First-principles data

At the Stillinger-Weber (force field) level, CdHgZn2Se4 (P3m1) (remark: without LO-TO splitting) shows an ω_max(Γ) of 321 cm-1.

According to PET-OMat-S (machine-learned potential), ordered Hf0.75Ti0.25O2 (C2/m) (remark: without LO-TO splitting) has an ω_max(Γ) of 777 cm-1.

According to DFT (r2SCAN), Ba3Lu4O9 (R3) (+1.5% [1-100]/[0001] shear strain) (remark: without LO-TO splitting) has an ω_max(Γ) of 685 cm-1.

According to r²SCAN+D3(BJ)-ATM, RbK2NaBr4 (P2/m) (remark: without LO-TO splitting) has an ω_max(Γ) of 154 cm-1.

According to hybrid DFT (HSE06), CaPdGa6 (P4/mmm) (remark: without LO-TO splitting) has an ω_max(Γ) of 257 cm-1.

At the SevenNet-l3i5+D3(BJ) (machine-learned potential) level, GeAlSbSe (P3m1) (remark: without LO-TO splitting) shows an ω_max(Γ) of 408 cm-1.

At the PET-OMat-S (machine-learned potential) level, FeNiCu2 (P4mm) (remark: without LO-TO splitting) shows an ω_max(Γ) of 276 cm-1.

According to DFT-PBEsol, BaPdP (P63/mmc) (remark: without LO-TO splitting) has an ω_max(Γ) of 284 cm-1.

As measured, unstrained SiC (3C (zinc blende), F-43m) has a highest zone-centre phonon of 797.5 cm⁻¹ (292 K, FTIR reflectance). According to CAM-B3LYP, β-carborundum (+1% biaxial (111) strain at constant perpendicular cell length) (remark: without LO-TO splitting) has an ω_max(Γ) of 812 cm-1.

According to MACE-MPA-0 (machine-learned potential), V2Fe (P-3m1) (remark: without LO-TO splitting) has an ω_max(Γ) of 275 cm-1.

According to hybrid DFT (HSE06), ZrAuGe2 (P4/nmm) (remark: without LO-TO splitting) has an ω_max(Γ) of 217 cm-1.

According to SevenNet-0 (machine-learned potential), BaRh2GaAs (I4mm) (-1% biaxial strain parallel to (100)) (remark: without LO-TO splitting) has an ω_max(Γ) of 225 cm-1.

At the DFT (r2SCAN) level, CsRb3AuICl2 (Pm) (remark: without LO-TO splitting) shows an ω_max(Γ) of 126 cm-1.

According to DFT-PBEsol, ordered NbW0.5Mo0.5 (Cmm2) (remark: without LO-TO splitting) has an ω_max(Γ) of 239 cm-1.

According to PET-OMAD-S (machine-learned potential), LaRuSn3 (I4mm) (remark: without LO-TO splitting) has an ω_max(Γ) of 254 cm-1.

At the SevenNet-0 (machine-learned potential) level, Ca2CdTe2S (Immm) (remark: without LO-TO splitting) shows an ω_max(Γ) of 223 cm-1.